crystal & space group & system & functional & remark & result & expt. \\
\hline
Mg3ZnS2Se2 & R3m & - & GGA-PBEsol & - & energy of formation -1.13 eV/atom & - \\
HfTi2Fe3Al6 & Imm2 & - & GGA-PBEsol & - & highest zone-centre vibration of the computed cell 420.5 cm⁻¹ & - \\
Li2MgSnSe3S & P1 & - & optB88-vdW & - & volume 25.5 Å³/atom & - \\
fcc Ir & Fm-3m & -0.8% uniaxial strain along [110] & vdW-DF-cx & - & density of states within about 0.2 eV of the Fermi level 0.920 states/eV per atom; mean Fermi velocity 7.835 10⁵ m/s; Drude plasma energy (mean over directions) 10.66 eV; resistivity times mean free path, ρλ (mean over directions) 3.679 10⁻¹⁶ Ω m²; energy relative to the unstrained cell 1.821 meV/atom; uniaxial stress, positive in tension -5.109 GPa & Ir (Fm-3m): product of resistivity and mean free path 3.8 10⁻¹⁶ Ω m² (film, 295 K, by Fuchs' model, Fuchs-Sondheimer fit of resistivity against thickness) \\
KIBr2 & R-3m & - & r²SCAN & without LO-TO splitting & top optical phonon 163 cm-1 & - \\
Na2MnSnCl6 & R3 & on the lattice of Na2MnSnBr6 & PBEsol+DMFT & - & largest lasting moment of a d shell in the paramagnet 4.890 μB; largest instantaneous moment of a d shell 4.901 μB & - \\
Ta2Al3 & C2/m & - & SevenNet-l3i5 (machine-learned potential) & doubtful: it relaxed to a cell whose proportions differ from the given one's by over 8% & energy of formation -0.33 eV/atom & Ta2Al3 (phase not stated): formation enthalpy -94.6 kJ/mol, or -0.196 eV/atom (298 K, Knudsen effusion mass spectrometry) \\
Pt4Cd & R-3m & - & OFR2 & - & volume 15.7 Å³/atom & - \\
Ti2AgAu5 & Cmmm & - & r²SCAN & - & energy of formation -0.27 eV/atom & - \\
NaIF6 & R-3 & - & HSE & doubtful: it relaxed to a cell whose proportions differ from the given one's by over 8% & computed band gap 5.40 eV & - \\
TaCo2P2 & P-3m1 & - & r²SCAN+rVV10 & - & density of states within about 0.2 eV of the Fermi level 0.501 states/eV per atom & - \\
cubic InN & - & -2.4% biaxial strain in the (001) plane & GFN1-xTB (tight binding) & - & volume 17.0 Å³/atom & unstrained InN (P63mc): volume 15.39 Å³/atom (diffraction) \\
Ba2Mn2FeCoP4 & C222 & at 9 GPa & PET-OMAD-S (machine-learned potential) & without LO-TO splitting & top optical phonon 464 cm-1 & - \\
HfZr2MoN4 & P-6m2 & - & PET-MAD-S 1.6 (machine-learned potential) & - & volume 11.3 Å³/atom & - \\
ordered AlP0.5Sb0.5 & R3m & -4.5% biaxial strain in the (10-10) plane, other dimensions held & r²SCAN+rVV10 & - & energy relative to the unstrained cell 58.91 meV/atom; mean in-plane stress, positive in tension -9.287 GPa & - \\
CaPtSiGe2 & I4mm & +1.2% biaxial strain in the (110) plane & HSE & - & density of states within about 0.2 eV of the Fermi level 0.261 states/eV per atom; energy relative to the unstrained cell 2.513 meV/atom; mean in-plane stress, positive in tension 1.800 GPa & - \\
SnGe3S2Se2 & R3m & -1.5% biaxial strain in the (0001) plane, other dimensions held & HSE & - & mean in-plane stress, positive in tension -1.964 GPa & - \\
Co3Ni & Pm-3m & at 6 GPa & r²SCAN & - & volume 10.4 Å³/atom & - \\
LiAgZnSiSe4 & I-4 & - & LDA & without LO-TO splitting & top optical phonon 435 cm-1 & - \\
tetragonal YOF & P4/nmm & - & HSE06+BSE & - & binding energy of the lowest direct exciton 1.003 eV; energy of the lowest bright exciton 6.123 eV; refractive index at 589 nm with excitons 1.894 & refractive index 1.728 (tetragonal, at 589 nm, middle principal value) \\
CuInGeO4 & I-4 & - & GGA-PBEsol & - & energy of formation -1.23 eV/atom & - \\
CdGaSbTe & R3m & - & PET-OMAD-S (machine-learned potential) & - & shear modulus (Hill average) 20.90 GPa; Young's modulus (Hill average) 53.64 GPa; elastic constant C11 71.02 GPa; elastic constant C12 24.43 GPa; elastic constant C13 24.55 GPa; elastic constant C33 82.21 GPa & - \\
Al7P2As2Sb3 & I-4m2 & - & HSE & - & computed smallest direct gap 1.506 eV; hole mass (harmonic mean over directions) 0.261 m_e & - \\
Mg2Zn3O5 & I-4m2 & - & rigid-ion Morse (force field) & - & lowest optical phonon at the zone centre (negative if imaginary) 98.57 cm⁻¹ & - \\
MgSc2HfO6 & R-3 & - & HSEsol & - & lowest optical phonon at the zone centre (negative if imaginary) 138.2 cm⁻¹ & - \\
MgCd2Zn2Te5 & Imm2 & - & HSE & - & computed smallest direct gap 1.998 eV & - \\
Rb2Ra2SO2 & C2/m & - & r²SCANh & - & computed band gap 1.94 eV & - \\
CsNa2RhCl6 & R-3 & - & GGA-PBEsol & - & lowest optical phonon at the zone centre (negative if imaginary) 38.59 cm⁻¹; mean electronic relative permittivity 2.813; long-wavelength refractive index (mean over directions) 1.677; birefringence (extraordinary less ordinary index) -0.091 & - \\
AgGaTe2 & I-42d & - & HSE & - & energy of formation -0.40 eV/atom & formation enthalpy -140.2 kJ/mol \\
YNiNS & R-3m & - & r²SCAN+D3(BJ) & - & energy of formation -0.88 eV/atom & - \\
InGaZnO4 & R3m & +1.5% shear strain between [0001] and [11-20] & HSE & - & computed band gap 2.95 eV & unstrained InGaZnO4 (R-3m): band gap 3.27 eV (powder, optical gap) \\
CdAlSbTe & Cm & - & r²SCANh & - & computed band gap 1.91 eV & - \\